With LDA, we obtain for MnFe4B2Si (I4/mcm) a magnetic moment per atom of 0.84 μ_B/atom. In experiments on MnFe4B2Si (alloy, tetragonal Cr5B3 type, I4/mcm), the saturation moment per atom is 1.065 μB (5 K, SQUID magnetometry). Calculations on substitutional Sc on the Mo site in hexagonal TiMoS4 (P-6m2) (substitution level 1/4) with rev-vdW-DF2 yield a unit-cell parameter a of 3.307 Å, a unit cell dimension c of 11.88 Å, an average of the 6 shortest interatomic distances from the doping site of 2.521 Å and a relative variation of the volume per atom of 2.137 %. Calculations on the (11-20) surface of RuRh (R-3m) (5.3 Å film) with PET-OMAD-S (machine-learned potential) yield a surface energy σ of 2.91 J/m2. Calculations on a neutral Nb-on-Ta antisite in tetragonal MgTaNbO6 (P-42_1m) (pure-element reservoirs, 36-atom supercell) with r2SCAN+rVV10 (remark: doubtful: it includes the strain energy of another functional's geometry) yield a formation energy of 0.67 eV.